When CsSmMnSe3 [Cmcm] is calculated with DFT-r2SCAN, the bulk modulus B0 is 24 GPa.
We ran DFT-r2SCAN on CeMg2Si2-type BaPd2As2 and found that its bulk modulus B0 is 63 GPa.
When Sr2Hf7O16 [R-3] is calculated with DFT-r2SCAN, the bulk modulus B0 is 197 GPa.
When tetragonal spinel CuCr2O4 is calculated with r²SCAN+U, the bulk modulus B0 is 189 GPa. In experiments on CuCr2O4 (I41/amd), the bulk modulus is 152 GPa (powder, 300 K, diamond-cell X-ray diffraction in helium).
When Nb5Te4 [I4/m] is calculated with DFT-r2SCAN, the bulk modulus B0 is 82 GPa.
When VMoAs2 [Pmc2_1] is calculated with DFT-r2SCAN, the bulk modulus B0 is 131 GPa.
We ran DFT-r2SCAN on Sm7Rh3 [P63mc] and found that its bulk modulus B0 is 53 GPa.
When SmInS3 [Pmc2_1] is calculated with r²SCAN+rVV10, the bulk modulus B0 is 77 GPa.